Computed values

| formula | space group | case | method | average volume per atom [A^3/atom] | measured |
|---|---|---|---|---|---|
| W2Mo2S5Se3 | P3m1 | - | GFN1-xTB (tight binding) | 18.1 | - |
| Ge5Si3 | P3m1 | at 2 GPa | GFN1-xTB (tight binding) | 22.9 | - |
| intermetallic MoPt | No. 187 | - | PET-OMat-S (machine-learned potential) | 15.5 | - |
| WZ indium phosphide | - | - | MACE-MPA-0 (machine-learned potential) | 26.7 | InP (F-43m): volume 25.41 Å³/atom (diffraction) |